First-principles data

orthorhombic Cd3Se2Te (Cmc21, orthorhombic), (110)-oriented surface, thickness t = 8.7 Å / HSE06@PBE / calculated minimum direct band gap: 2.203 eV
orthorhombic TaWO4 (Pmmm, orthorhombic) / DFT-r2SCAN / formation energy: -2.39 eV/atom
AuAl, (100) surface slab, ca. 13 Å thick, outermost aluminum exchanged for thallium / DFT-PBE / average nearest-neighbor distance: 2.639 Å / thickness excluding van der Waals radii: 12.77 Å / nearest-neighbour distance from a substitution site to the rest of the slab: 3.023 Å
orthorhombic PdS2, two-dimensional crystal, 2 layers thick / rVV10 / electron affinity: 4.72 eV
SnSi7 (P-43m), neutral Si-on-Sn antisite, 64-atom cell / HSE06@PBE / calculated largest energy gap near the Fermi level: 0.875 eV / calculated electronic gap between occupied and empty levels: 0.875 eV
monoclinic Hf2ZrSe5Te (Cm, monoclinic), two-dimensional crystal, 2 layers thick / PBE+D3(BJ) (remark: doubtful) / density of states within about 0.2 eV of the Fermi energy: 0.111 states/eV per atom
orthorhombic GaAlN2 (C222, orthorhombic), Cd substituting for Al, biaxially strained by -1.5% in the (110) plane ({100} in cubic notation), substituted fraction 1/8 / PBE+D3(BJ) (remark: doubtful: the moment doesn't fit the electron count, so bands are partly filled on this k-mesh) / net spin magnetic moment per cell: 0.602 μB / maximum atom-resolved spin moment: 0.037 μB
triclinic Ga6PAs3Sb2 (P1, triclinic), neutral Ga-on-As antisite (site 3 of 3), vs. pure elements, 24 atoms/cell / DFT-PBE (remark: doubtful) / energy of formation: 1.19 eV
γ-GaSe (R3m) / PBE+D3(BJ) / a-axis lattice constant: 3.773 Å / lattice parameter c: 23.76 Å / density ρ: 5.056 g cm⁻³ / average nearest-neighbor distance: 2.460 Å / average interlayer distance d: 7.920 Å; vs observed: a = 3.74, c = 23.86 Å (hexagonal, c = 23.86 polytype); GaSe (hexagonal, P63/mmc): density 5.03 g/cm³
cubic SrHg (Pm-3m, cubic) / DFT-PBEsol (remark: doubtful: it includes the strain energy of another functional's geometry) / formation energy: -0.57 eV/atom
CoAg, (11-20) film, about 8 Å thick ({110} on the underlying cubic axes) / DFT (LDA) / electron work function: 4.52 eV
Hg6Si2O7, Zn substituting for Hg (site 2 of 2) in a sheet, with 8.33% zinc / DFT-PBEsol / calculated largest energy gap near the Fermi level: 1.866 eV / calculated electronic gap between occupied and empty levels: 1.866 eV
rhombohedral Cd2TiSnO6 (R3, rhombohedral), neutral missing Ti atom, supercell size: 40 atoms / DFT-PBEsol / net spin magnetic moment per cell: 4 μB / maximum atom-resolved spin moment: 0.405 μB
CuZn2InSe4 (I-42m), neutral Se vacancy, 32-atom cell / DFT-PBE / calculated largest energy gap near the Fermi level: 0.785 eV / calculated electronic gap between occupied and empty levels: 0.785 eV
trigonal Hg2SeTe (P3m1, trigonal), (11-20)-oriented surface, thickness t = 9.1 Å / HSEsol / ionization potential (IP): 5.86 eV
rhombohedral BiSbI6 (R-3, rhombohedral) / r2SCAN+D3(BJ) / electron effective mass m*: 0.70 m_e
LiFe6Ge4 (R-3m) / DFT (LDA) (remark: doubtful: it includes the strain energy of another functional's geometry) / formation energy: -0.21 eV/atom
stishovite (SiO2) (P42/mnm, tetragonal) / DFT-PBEsol / formation energy: -2.82 eV/atom; vs observed: formation enthalpy -874.4 kJ/mol, or -3.0207 eV/atom (stishovite, 298 K)
HfSiO4 (P63mc) / HSE06@PBE / calculated band gap Eg: 6.40 eV; vs observed: HfSiO4 (amorphous): band gap 6.0 eV
simple cubic Ge (Pm-3m), neutral Ge vacancy, 32-atom cell, from the pure elements / DFT-r2SCAN (remark: doubtful: it includes the strain energy of another functional's geometry) / energy of formation: 0.53 eV; vs observed: Ge (Fd-3m): vacancy formation energy 2 eV (quenching)
orthorhombic Ge7Sn (Pmn21, orthorhombic), neutral Ge-on-Sn antisite, germanium-rich, 32 atoms/cell / DFT-r2SCAN / energy of formation: 0.29 eV
tetragonal EuFe2As2 (I4/mmm, tetragonal) / DFT-PBEsol / density of states within about 0.4 eV of the Fermi energy: 1.470 states/eV per atom / near-EF spin polarization: 56.62 % / maximum atom-resolved spin moment: 6.657 μB; vs observed: ordered moment 6.8 μB (for Eu, in the orthorhombic phase that it takes on cooling)
rock-salt PbTe, P substituting for Te, site fraction 1/16 / MACE-MPA-0 (machine-learned potential) / energy of substitution: 1.60 eV
rhombohedral In2Ga3PAs4 (R3m, rhombohedral) / HSE06+D3(BJ) / calculated band gap Eg: 0.80 eV